Computed values

When RbNaPb2Cl6 (P4/mmm) (at 1.5 GPa) is calculated with PBE+D3, the volume is 35 Å³/atom.
When trigonal Cr5Te8 (P-3m1, No. 164) is calculated with MACE-MPA-0 (machine-learned potential), the volume is 26 Å³/atom.
When AlN (F-43m) (+2% biaxial strain in the (111) plane) is calculated with DFT (r2SCAN), the volume is 11 Å³/atom. In the lab, unstrained AlN (P63mc) shows a volume of 10.43 Å³/atom (diffraction).
We ran PBE+U on tetragonal NaMnTaO4 (P4122, No. 91) and found that its largest spin moment on one atom is 4.600 μB.
When trigonal InAlN2 (P3m1, No. 156) (-1.5% uniaxial strain along [0001]) is calculated with CHGNet 0.3.0+D3(BJ) (machine-learned potential), the energy relative to the unstrained cell is 1.787 meV/atom and the uniaxial stress, positive in tension is -2.962 GPa.
When Y2Ni3Ga9 (Cmcm) is calculated with DFT (PBE), the formation energy is -0.5 eV/atom.
We ran DFT (PBEsol) on a two-dimensional crystal of SnS2 (+4.5% biaxial strain in its plane) and found that its hole mass (harmonic mean over directions) is 1.838 m_e, its energy relative to the unstrained cell is 39.39 meV/atom and its mean in-plane stress, positive in tension is 3.333 N/m.
When rhombohedral CdSn3S4 (R-3m, No. 166) (+3% uniaxial strain along [0001], other dimensions held) is calculated with AM05 (remark: doubtful: the gap is so narrow that the bands may be crossed or inverted), the calculated band gap is 0.1 eV.